Calculated properties

Ca1 Nb1 O4 (P21/c, monoclinic)
functional: HSE06 hybrid DFT
computed smallest direct gap: 2.79 eV
computed band gap including spin-orbit coupling: 2.79 eV
D_calc: 3.98 g/cm3
energy above the convex hull of competing phases: 205 meV atom⁻¹

Bi1 Se2 (C2/m, monoclinic)
functional: HSE06 hybrid DFT
computed smallest direct gap: 1.22 eV

Mn1 N2 O6 (Pa-3, cubic)
functional: HSE06+D3
computed smallest direct gap: 4.52 eV
D_calc: 2.65 g/cm3
energy above the convex hull of competing phases: -62 meV atom⁻¹
expt.: Mn1 N2 O6 (orthorhombic): density 2.2 g/cm³ (298 K)

triclinic NbS3
functional: r2SCAN meta-GGA
computed smallest direct gap: 0.84 eV
expt.: NbS3 (type II, P21/m): band gap 0.38 eV (Peierls gap 2Δ of the charge-density-wave state)

Mg1 O4 Te1 (P21/c, monoclinic)
functional: r2SCAN meta-GGA
computed smallest direct gap: 2.18 eV
computed band gap including spin-orbit coupling: 2.19 eV

Cd2 P2 Sr1 (P-3m1, trigonal)
functional: HSE06 hybrid DFT
computed smallest direct gap: 1.54 eV
expt.: band gap 1.29 eV (a direct gap, at 298 K, by photoluminescence, on a powder)

Ag1 Na1 Te1 (Pnma, orthorhombic)
functional: HSE06 hybrid DFT
computed smallest direct gap: 1.25 eV
computed band gap including spin-orbit coupling: 1.05 eV

Cd2 Hg1 S2 Se1 (Cmc21, orthorhombic)
functional: HSE06 hybrid DFT
computed smallest direct gap: 1.39 eV

SrZrSe3 (Pnma)
functional: HSEsol
computed smallest direct gap: 0.62 eV
D_calc: 5.49 g/cm3
energy above the convex hull of competing phases: 7 meV atom⁻¹

Cd1 Pr1 Rb1 Te3 (Cmcm, orthorhombic)
functional: HSE06 hybrid DFT
remark: 4f levels left out
computed smallest direct gap: 2.19 eV
computed band gap including spin-orbit coupling: 1.88 eV

AgZn2InTe4 (I-42m)
functional: HSE06 hybrid DFT
computed smallest direct gap: 1.53 eV
computed band gap including spin-orbit coupling: 1.25 eV

γ-In2Se3 (P61)
functional: r²SCAN+rVV10
computed smallest direct gap: 1.50 eV
expt.: band gap 2.0 eV (γ, approximate)

Ge1 Pb4 S4 Te1 (R3m, rhombohedral)
functional: HSE06 hybrid DFT
computed smallest direct gap: 0.88 eV
computed band gap including spin-orbit coupling: 0.49 eV

ordered Sn0.25Ge0.75Te (R3m, rhombohedral)
functional: HSE06 hybrid DFT
computed smallest direct gap: 0.22 eV
computed band gap including spin-orbit coupling: 0.18 eV

C2 Li2 O4 (P21/c, monoclinic)
functional: HSE06 hybrid DFT
computed smallest direct gap: 5.30 eV

HfMoO4 (C2/m)
functional: HSE06 hybrid DFT
computed smallest direct gap: 1.91 eV